crystal & space group & case & functional & remark & result & measured \\
\hline
V2Ru2O7 & Fd-3m & - & DFT (r2SCAN) & - & largest spin moment on one atom 1.970 μB & - \\
InSb & P4/nmm & on the lattice of InBi & DFT (LDA) & doubtful & density of states within about 0.2 eV of the Fermi level 0.345 states/eV per atom & - \\
wurtzite copper(I) chloride & - & -2% uniaxial strain along [1-100] & PW91 & - & computed smallest direct gap 0.596 eV & unstrained CuCl (F-43m): band gap = 3.31 eV \\
TiMo & Cmmm & at 8 GPa & DFT-PBE & - & volume 15.3 Å³/atom & - \\
CoNi$_{3}$Si$_{8}$ & C2/m & +1% uniaxial strain along [010] & DFT-PBEsol & - & density of states within about 0.4 eV of the Fermi level 0.201 states/eV per atom; energy relative to the unstrained cell 0.716 meV/atom; uniaxial stress, positive in tension 1.892 GPa & - \\
Zr$_{2}$Al$_{3}$C$_{4}$ & P6$_{3}$/mmc & - & DFT (LDA) & doubtful: it includes the strain energy of another functional's geometry & formation energy -0.54 eV/atom & - \\
Zr$_{3}$Cu & Pm$\bar{3}$m & -1% uniaxial strain along [111] & revPBE & - & computed band gap 0.00 eV & - \\
PdCd$_{3}$ & Pm$\bar{3}$m & - & DFT (r2SCAN) & - & bulk modulus 95 GPa & - \\
WTi3Si4 & Pmm2 & - & DFT-PBE & - & longest distance from Ti to its first shell of neighbours 3.011 Å & - \\
Li$_{4}$Co$_{3}$AlO$_{8}$ & R$\bar{3}$m & - & PBE+U & - & formation energy -2.10 eV/atom & - \\
Ti$_{8}$CN$_{3}$ & C222 & at 4 GPa & DFT-PBEsol & - & density of states within about 0.4 eV of the Fermi level 0.502 states/eV per atom & - \\
beta-bismuth monoiodide & C2/m & +4.5% biaxial strain in the (001) plane & revPBE+D3 & - & hole mass (harmonic mean over directions) 0.566 m_e; energy relative to the unstrained cell 22.64 meV/atom; mean in-plane stress, positive in tension 1.714 GPa & - \\
beta-Ge3N4 & P63/m & +2.4% biaxial strain in the (0001) plane, other dimensions held & DFT-PBEsol & - & mean in-plane stress, positive in tension 10.03 GPa & - \\
SiPb & P6$_{3}$/mmc & - & LDA (VWN) & - & computed band gap 0.00 eV & - \\
Zn$_{4}$BiVO$_{8}$ & C2/m & - & DFT (r2SCAN) & - & net magnetic moment 0.01 μB/atom & - \\
Ni3Fe & Fm-3m & - & MEAM (force field) & - & volume 11.3 Å³/atom & Ni3Fe (Pm-3m): volume = 11.14 Å³/atom (diffraction) \\
Li$_{2}$Si$_{2}$O$_{5}$ (lithium disilicate) & Ccc2 & - & SevenNet-l3i5 (machine-learned potential) & - & volume 11.8 Å³/atom & volume = 11.23 Å³/atom (293 K, diffraction) \\
ordered Ga$_{0.5}$Al$_{0.5}$N & P4/mmm & - & DFT (r2SCAN) & - & bulk modulus 261 GPa & - \\
GaSc$_{5}$N$_{6}$ & Amm2 & - & DFT-PBEsol & - & hole mass (harmonic mean over directions) 0.363 m_e & - \\
Tl3SbTe3 & R3m & - & DFT-PBEsol & doubtful & lattice constant a 10.20 Å; lattice constant c 7.693 Å; shortest distance from Tl to its first shell of neighbours 3.282 Å; longest distance from Tl to its first shell of neighbours 3.299 Å & - \\
ScTiO$_{3}$ & Pm$\bar{3}$m & at 4 GPa & PBE+rVV10L & - & volume 11.0 Å³/atom & - \\
Pt$_{2}$NiAg$_{2}$Cu$_{7}$ & Pmm2 & -1% biaxial strain in the (001) plane & DFT (LDA) & - & longest distance from Pt to its first shell of neighbours 2.712 Å; strain normal to the (001) plane 1.436 % & - \\
B2 AuMg & Pm$\bar{3}$m & +1.2% uniaxial strain along [001] & EAM (force field) & - & energy relative to the unstrained cell -0.231 meV/atom; uniaxial stress, positive in tension -0.331 GPa & - \\
ZnBeSeTe & P3m1 & - & PW91 & - & mean electron effective mass 0.14 m_e & - \\